Simulation summary

In the lab, HgS (F-43m) shows an optical gap of 0.54 eV (film, absorption edge from transmission and reflection). hybrid DFT (HSE06) predicts that the (110) beta-mercury sulfide surface (18.7 Å film) has a computed VBM–CBM gap of 0.98 eV.
DFT-PBEsol gives PtPd2 in P-3m1 (remark: doubtful) a DOS near E_F (about ±0.4 eV) of 1.526 states/eV per atom.
r2SCAN+rVV10 predicts that CoRu in Cmcm (remark: doubtful: it includes the strain energy of another functional's geometry) has an E_f of 0.29 eV/atom.
DFT (LDA) predicts that B substituting for Si in Ge3Si3N8 in P-6 (1 in 6) has a lattice parameter along the a axis of 7.736 Å, a c-axis lattice parameter of 2.949 Å, an average distance from the dopant site to its 4 nearest neighbors of 1.602 Å and a relative change in mean atomic volume of -2.430 %.
PET-OMat-S (machine-learned potential) gives TaNbTi6Si8 in Fmmm a mean atomic volume of 15.1 Å^3/atom.
DFT-PBEsol gives Cu3Au-type Ni3Pt a mean atomic volume of 11.7 Å^3/atom.
PBEsol+D3(BJ) gives the (100) surface of In2S2Se in C2 (4.9 Å film) an IP of 6.02 eV.
DFT-PBEsol predicts that the (11-20) CuPt-ordered InGaP2 surface in R3m (6.0 Å film) has an average nearest-neighbor distance ⟨d_NN⟩ of 2.316 Å, a film thickness (nucleus to nucleus) of 4.580 Å and a minimum atomic pair distance r_min of 2.168 Å.
vdW-DF-cx gives a 2D sheet of ScHO2 in Cmc21 (1 layer) an IP of 5.57 eV.
DFT (LDA) gives the (100) WMoSi4 surface in C2/m (7.8 Å film) a DOS near E_F (about ±0.2 eV) of 0.502 states/eV per atom.
DFT-PBEsol predicts that Ge substituting for Ga (site 5 of 5) in InGa5P2As4 in P3m1 (1 in 15) has a computed E_LUMO − E_HOMO of 0.000 eV.
Experiment gives InP (F-43m) a bulk modulus of 72.5 GPa. GFN1-xTB (tight binding) predicts that zinc-blende InP in F-43m has a bulk modulus K of 68 GPa.